Calculated properties

Calculations on orthorhombic HfO2 (Pmn21) with r2SCAN meta-GGA (remark: without LO-TO splitting) yield an ω_max(Γ) of 691 cm^-1. As measured, HfO2 (monoclinic, P21/c) has a highest zone-centre phonon of 774 cm⁻¹ (highest Raman-active mode, Raman spectroscopy).

With GAM, we obtain for tetragonal Ta2Nb (P4/nmm) an average volume per atom of 18 Å^3/atom.

With rVV10, we obtain for monoclinic CaPb2Br6 (C2/m) an average volume per atom of 34 Å^3/atom.

With r2SCAN meta-GGA, we obtain for orthorhombic CsRb2MgBr5 (Immm) ((100) biaxial strain, ε = +0.75%) a static εr of 7.

With DFT (PBEsol), we obtain for orthorhombic ZrTaW2Si2 (Fmm2) (remark: without LO-TO splitting) an ω_max(Γ) of 461 cm^-1.

With r2SCAN meta-GGA, we obtain for orthorhombic NbVFe (Imma) ((010) biaxial strain, ε = +2.4%) (remark: doubtful) a density of states within about 0.2 eV of the Fermi energy of 0.834 states/eV per atom, a spin polarization around the Fermi energy of 27.12 %, a maximum atom-resolved spin moment of 2.078 μ_B, a strain-induced change in total energy of -65.76 meV per atom and an average in-plane normal stress (+ tensile, − compressive) of -2.188 GPa.

With optB88-vdW, we obtain for Ba2CaScSb2 (P-4m2) an E_f of -0.8 eV atom⁻¹.

With Stillinger-Weber (force field), we obtain for trigonal Zn2Hg2SeTe3 (P3m1) ((10-10) biaxial strain, ε = -1.6%) a strain-induced change in total energy of 3.571 meV per atom and an average in-plane normal stress (+ tensile, − compressive) of -1.209 GPa.

Calculations on LiYBr4 (C2/m) with GAM (remark: doubtful) yield an effective mass of electrons of 1.15 m₀.

With mBJ, we obtain for rhombohedral MgAl2TiO6 (R3) (-3.6% uniaxial strain parallel to [0001]) a computed bandgap of 4.5 eV.

Calculations on monoclinic Ga2Al4PNAs4 (Cm) (under +4.5% shear between [001] and [010]) with PET-MAD-S 1.6 (machine-learned potential) (remark: without LO-TO splitting) yield an ω_max(Γ) of 596 cm^-1.

With HSE06 hybrid DFT, we obtain for MgCN2 (P63/mmc) (+0.75% shear strain between [1-100] and [11-20]) a computed bandgap of 4.9 eV.

Calculations on hexagonal Si2CGe (P63mc) ((0001) biaxial strain, ε = -2.25%) with DFT (PBEsol) yield an average volume per atom of 15 Å^3/atom.

Calculations on tetragonal Hf2MoPt (P4/mmm) with mBEEF yield an average volume per atom of 17 Å^3/atom.

Calculations on tetragonal Sc2Ga (I4/mmm) with r2SCAN meta-GGA yield a density of states within about 0.2 eV of the Fermi energy of 0.917 states/eV per atom, a mean carrier speed at the Fermi energy of 2.619 10⁵ m/s, a ħω_p (directional average) of 3.442 eV, an in-plane Drude plasma frequency of 3.804 eV, a c-axis Drude plasma frequency of 2.571 eV and a directionally averaged resistivity–mean free path product of 15.14 10⁻¹⁶ Ω m².

Calculations on orthorhombic Sc2ZnSb (Amm2) with DFT (PBEsol) yield a frequency of the lowest Γ-point optical mode (negative values denote imaginary frequencies) of 80.58 cm^-1, a λ of 0.298 and a mean free path of electrons at 300 K of 4.928 nm.

With DFT (PBEsol), we obtain for NbAs2 (P6422) an average volume per atom of 16 Å^3/atom. In experiments on NbAs2 (C2/m), the volume is 18.01 Å³/atom (295 K, diffraction).

With SevenNet-l3i5 (machine-learned potential), we obtain for orthorhombic HfZr2GeO8 (Cmm2) an average volume per atom of 12 Å^3/atom.

Calculations on tetragonal Pd3AuZn4 (P4/mmm) with DFT-LDA yield a density of states within about 0.2 eV of the Fermi energy of 0.238 states/eV per atom.

Calculations on orthorhombic HfVPt2 (Imma) with DFT (PBEsol) yield an average volume per atom of 16 Å^3/atom.

Calculations on trigonal YSc3In2N6 (P3m1) with PET-OMat-S (machine-learned potential) yield an arithmetic mean of the Voigt and Reuss shear moduli of 111.9 GPa, an aggregate Young's modulus Y (VRH) of 277.1 GPa, an elastic tensor component C11 of 343.4 GPa, an elastic tensor component C12 of 103.0 GPa, an elastic tensor component C13 of 86.29 GPa and an elastic tensor component C33 of 348.3 GPa.

Calculations on orthorhombic Na2AgCl3 (Immm) ((001) biaxial strain, ε = -1%) with PBEsol+D3(BJ) yield a frequency of the lowest Γ-point optical mode (negative values denote imaginary frequencies) of 52.03 cm^-1.

Calculations on L12 Ni3Si (+2% uniaxial strain parallel to [110]) with HSE06 hybrid DFT yield a density of states within about 0.2 eV of the Fermi energy of 0.327 states/eV per atom, a mean carrier speed at the Fermi energy of 2.024 10⁵ m/s, a strain-induced change in total energy of 3.487 meV per atom and a uniaxial stress (tension positive) of 5.331 GPa.

With r2SCAN meta-GGA, we obtain for lime (CaO) (under +4.5% shear between [110] and [001]) (remark: without LO-TO splitting) an ω_max(Γ) of 293 cm^-1. In experiments on unstrained CaO (Fm-3m), the highest zone-centre phonon is 295 cm⁻¹ (infrared dielectric response).

Calculations on orthorhombic Rb3Li2I5 (Immm) with DFT (PBEsol) yield a computed bandgap of 3.5 eV.

Calculations on rhombohedral In5P2Sb3 (R3m) with rev-vdW-DF2 (remark: doubtful: it includes the strain energy of another functional's geometry) yield an E_f of -0.1 eV atom⁻¹.

With HSE06 hybrid DFT, we obtain for CuScS2 (I-42d) (+3.38% shear strain between [001] and [110]) a computed bandgap of 2.2 eV. Measurements on unstrained CuScS2 (P3m1) find a band gap of 2.05 eV (powder, diffuse reflection spectroscopy).

Calculations on Ti3ZnO (P63/mmc) with DFT (PBEsol) (remark: without LO-TO splitting) yield an ω_max(Γ) of 702 cm^-1.

Calculations on rhombohedral KRhF6 (R-3) (P = 5 GPa) with HSE06 hybrid DFT (remark: without LO-TO splitting) yield an ω_max(Γ) of 673 cm^-1.

With DFT (PBEsol), we obtain for trigonal Mg2ZrN2 (P-3m1) (-2% uniaxial strain parallel to [0001]) an average volume per atom of 13 Å^3/atom.

With DFT (PBEsol), we obtain for triclinic Sn7PbO12 (P1) a computed bandgap of 0.5 eV.

Calculations on hexagonal BaAu3Ag2 (P6/mmm) with HSE06 hybrid DFT yield an E_f of -0.3 eV atom⁻¹.